First-principles data

| Formula | Theory | Cell volume per atom [Å^3/atom] | measured |
|---|---|---|---|
| fluorite magnesium fluoride | PET-MAD-S 1.6 (machine-learned potential) | 9.9 | MgF2 (P42/mnm): volume 10.88 Å³/atom (diffraction) |